Simulation summary

| crystal | symmetry | system | expt. | method | remark | top optical phonon [cm⁻¹] |
|---|---|---|---|---|---|---|
| Mg4CdO5 | C2/m | - | - | PET-MAD-S 1.6 (machine-learned potential) | without LO-TO splitting | 592 |
| RbNaLi₂Te₂ | P4mm | - | - | GGA-PBEsol | without LO-TO splitting | 349 |
| Mg₃SnS₄ | P4/mmm | - | - | PET-OMat-S (machine-learned potential) | without LO-TO splitting | 300 |
| full-Heusler MnCo₂Si | - | +0.5% biaxial strain parallel to (001) | - | r²SCAN | without LO-TO splitting | 325 |
| TaPt2 | Cmcm | -0.75% uniaxial strain along [100] | - | MACE-MPA-0 (machine-learned potential) | without LO-TO splitting | 170 |
| TaRh₂ | Cmcm | - | - | SevenNet-l3i5 (machine-learned potential) | without LO-TO splitting | 191 |
| MgLuNS | P4/mmm | - | - | r²SCAN | without LO-TO splitting | 412 |
| Rb₂CdF₂Br₂ | I4/mmm | in the unit cell of Rb₂CdF₂Cl₂ | - | SevenNet-0 (machine-learned potential) | without LO-TO splitting | 294 |
| Ga2AlAs3 | P3m1 | +3.6% biaxial strain in the (0001) plane | - | GFN1-xTB (tight binding) | without LO-TO splitting | 331 |
| Sn2O3 | P21/c | -2.25% biaxial strain in the (001) plane, other dimensions held | - | r²SCAN | without LO-TO splitting | 681 |
| Ta3TiCN3 | P4mm | - | - | GGA-PBEsol | without LO-TO splitting | 656 |
| BaRh₂Mg₃ | P6/mmm | - | - | SevenNet-0 (machine-learned potential) | doubtful: it relaxed to a cell whose proportions differ from the given one's by over 8%; without LO-TO splitting | 321 |
| Sr₃InO | Pm3̄m | - | - | HSE | without LO-TO splitting | 219 |
| cubic ZrN | - | - | - | GGA-PBEsol | without LO-TO splitting | 501 |
| Ba₃NiO₄ | R3̄c | -2.4% axial strain in the [112̄0] direction | - | MACE-MPA-0+D3(BJ) (machine-learned potential) | without LO-TO splitting | 491 |
| Ba₂LuVO₆ | Fm3̄m | - | - | r²SCAN | without LO-TO splitting | 770 |
| Sc₂NbZn | P4/mmm | in the unit cell of Sc₂ZrZn | - | r²SCAN | without LO-TO splitting | 198 |
| Bi₃InS₆ | R3m | +4.5% (0001) biaxial strain, out-of-plane dimension fixed | - | rVV10 | without LO-TO splitting | 227 |
| B2 TiRu | Pm-3m | +4.5% shear strain between [001] and [110] | - | PET-OMAD-S (machine-learned potential) | without LO-TO splitting | 228 |
| Al₃NPAs | P3m1 | - | - | MACE-MPA-0 (machine-learned potential) | without LO-TO splitting | 656 |
| K₂PtP₂ | Cmcm | - | - | PET-OMAD-S (machine-learned potential) | without LO-TO splitting | 483 |
| Zr₂TaNb₅Se₁₂ | P1 | - | - | GGA-PBEsol | without LO-TO splitting | 271 |
| CsRb₂NaF₄ | Imm2 | - | - | r²SCAN | without LO-TO splitting | 322 |
| wurtzite Si₀.₅Ge₀.₅ | - | sheared by +3.6% between the [112̄0] and [0001] axes | Si0.5Ge0.5 (diamond-type random alloy, Fd-3m): highest zone-centre phonon = 490 cm⁻¹ (film, 300 K, Raman scattering) | GGA-PBEsol | without LO-TO splitting | 405 |